DFT results

At the DFT-r2SCAN level, a (11-20) slab of ordered PbS0.5Se0.5 (R-3m, rhombohedral) (8.6 Å slab) shows a mean NN distance of 2.770 Å, a film thickness t from the outermost nuclear positions of 6.515 Å and a minimum distance between any two atoms of 2.733 Å.
At the rev-vdW-DF2 level, Zr substituting for Ti in 1T-TiSe2 (P-3m1) (1 in 9) shows a substitution energy E_sub of -0.45 eV.
At the PBEsol+D3 level, a (11-20) slab of AlInO3 (R3c, rhombohedral) (10.3 Å slab) shows a theoretical electronic band gap of 1.85 eV.
At the DFT-r2SCAN level, substitutional As on the Ge site (As_Ge) (site 5 of 15) in ordered Sn0.0625Ge0.9375 (P3m1, trigonal) (site fraction 1/45) shows a substitution energy E_sub of 0.53 eV.
According to DFT-PBE, substitutional Zn on the Al site (Zn_Al) in AlNb4C3 MAX phase (with 25% zinc) (remark: doubtful: the average over energy may be far from the value at the Fermi level itself, and can even change the other way) has an average DOS within approximately ±0.4 eV of the Fermi level of 0.298 states/eV per atom.
According to DFT-HSE06, a sheet of BN (P-6m2) (1 layer) has a theoretical direct band gap of 6.105 eV. Measurements on BN (hexagonal (layered), P63/mmc) find a smallest direct gap of 6.42 eV (film, 300 K, photocurrent excitation spectroscopy).
According to MACE-MPA-0+D3(BJ) (machine-learned potential), Bi2SeSCl2 (Pmc2_1, orthorhombic) (remark: doubtful: it relaxed to a cell whose proportions differ from the given one's by over 8%) has a K0 of 26 GPa.
According to DFT-HSE06, a (010) slab of Si2GeN4 (P2_1/m, monoclinic) (7.4 Å slab) has an EA of 4.35 eV.
At the DFT-r2SCAN level, a (001) slab of rock-salt BiLu (Fm-3m, cubic) (6.1 Å slab) (remark: doubtful: it includes the strain energy of another functional's geometry) shows a surface formation energy of 0.48 J/m^2.
At the EAM (force field) level, a (101) slab of Pb2Pd (I4/mcm, tetragonal) (6.7 Å slab) shows a surface formation energy of 0.60 J/m^2.
At the WC level, a neutral O interstitial in ZrTiN2 (R-3m) (28-atom cell) shows an average DOS within approximately ±0.4 eV of the Fermi level of 0.335 states/eV per atom.
At the SevenNet-l3i5 (machine-learned potential) level, VNbC (P3m1, trigonal) shows a Hill shear modulus of 69.48 GPa, a Young's modulus (Voigt–Reuss–Hill average) of 187.9 GPa, an elastic tensor component C11 of 295.0 GPa, an elastic tensor component C12 of 145.5 GPa, an elastic tensor component C13 of 172.3 GPa and an elastic tensor component C33 of 353.0 GPa.
According to PET-OMat-S (machine-learned potential), MgLaGa (P-62m) has a ΔEf of -0.48 eV atom⁻¹.
At the LAK level, Pb substituting for In in InBi (F-43m) (1 in 16) shows an average DOS within approximately ±0.4 eV of the Fermi level of 0.143 states/eV per atom.
According to WC, a sheet of ScBi2SbTe6 (Cm) (2 layers) has a theoretical direct band gap of 0.615 eV.
According to DFT-PBE, a neutral B interstitial in Hf2TiCN2 (Imm2) (30-atom cell) has a maximum host-atom displacement of 0.574 Å.